Calculated properties

According to MACE-MPA-0 (machine-learned potential), monoclinic Co3 Cu2 Ni1 (Cm) (-2% uniaxial strain along [010]) has a volume per atom of 11 Å³/atom.
When unstrained NbCoSn (F-43m) is measured, the volume is 17.53 Å³/atom (diffraction). According to PBE, half-Heusler NbCoSn (-0.75% biaxial strain in the (001) plane) has a volume per atom of 18 Å³/atom.
At the PET-OMat-S (machine-learned potential) level, tetragonal Bi1 Pd2 Y5 (I4/mcm) shows a volume per atom of 26 Å³/atom.
According to RPBE, tetragonal ordered Ga$_{0.5}$Al$_{0.5}$Sb (P-4m2) (-3% biaxial strain in the (001) plane) has a volume per atom of 30 Å³/atom.
According to MACE-MPA-0 (machine-learned potential), orthorhombic Fe3 Ni3 Si2 (Pmmm) (+1% biaxial strain in the (100) plane) has a volume per atom of 11 Å³/atom.
At the PBEsol level, trigonal Hf2 Mo1 N4 Zr1 (P3m1) (+2% biaxial strain in the (0001) plane) shows a volume per atom of 12 Å³/atom.
As measured, WO3 (P21/c) has a volume of 13.24 Å³/atom (diffraction). At the PBEsol level, cubic WO$_3$ (tungstia) (Pm-3m) shows a volume per atom of 14 Å³/atom.
At the MACE-MPA-0 (machine-learned potential) level, cubic Sn$_3$N$_4$ (tritin tetranitride) (I-43d) shows a volume per atom of 15 Å³/atom.
At the PBEsol level, trigonal C6 Si5 Zr1 (P3m1) shows a volume per atom of 11 Å³/atom.
According to PBEsol, HfW4NbC6 (P3m1) has a volume per atom of 11 Å³/atom.
According to MACE-MPA-0 (machine-learned potential), cubic Pt1 Ru3 (Pm-3m) has a volume per atom of 14 Å³/atom.
In experiments on unstrained In2Ge2O7 (C2/m), the volume is 12.54 Å³/atom (diffraction). At the PET-OMat-S (machine-learned potential) level, monoclinic indium digermanate (+1% uniaxial strain along [010]) shows a volume per atom of 14 Å³/atom.
At the revPBE level, tetragonal Ba2 O6 Pb1 Ti1 (P4/mmm) shows a volume per atom of 15 Å³/atom.
At the PBE level, Sc2InN3 (P-3m1) (+3% biaxial strain in the (0001) plane) shows a volume per atom of 12 Å³/atom.
According to MACE-MPA-0 (machine-learned potential), cubic BaVO$_3$ has a volume per atom of 13 Å³/atom.
At the r²SCAN+D3(BJ)-ATM level, monoclinic Ca1 Cd2 Mg2 O6 Zn1 (Cm) shows a volume per atom of 14 Å³/atom.
At the MACE-MPA-0 (machine-learned potential) level, orthorhombic ordered Mg$_{0.5}$Zn$_{0.5}$O (Cmmm) shows a volume per atom of 13 Å³/atom.
Measurements on BiF3 (Fm-3m) find a volume of 12.10 Å³/atom (295 K, diffraction). According to PBE+D3(BJ), BiF3 (Fm-3m) (started as P-43m) has a volume per atom of 12 Å³/atom.
According to PET-OMat-S (machine-learned potential), Ti2AlN (P63/mmc) has a volume per atom of 13 Å³/atom.
In the lab, GeTe (Fm-3m) shows a volume of 27.27 Å³/atom (diffraction). According to LDA, cubic germanium(II) telluride has a volume per atom of 25 Å³/atom.
According to PET-OMat-S (machine-learned potential), tetragonal Bi1 Fe1 O2 S1 (P4mm) (+1.5% uniaxial strain along [110]) has a volume per atom of 17 Å³/atom.
At the PBE level, trigonal Ge1 Si5 (P3m1) (+1% biaxial strain in the (0001) plane) shows a volume per atom of 21 Å³/atom.
At the CHGNet 0.3.0 (machine-learned potential) level, hexagonal Br1 F1 Mg1 (P6$_3$/mmc) shows a volume per atom of 23 Å³/atom.
At the PBEsol level, antifluorite dirubidium telluride shows a volume per atom of 50 Å³/atom.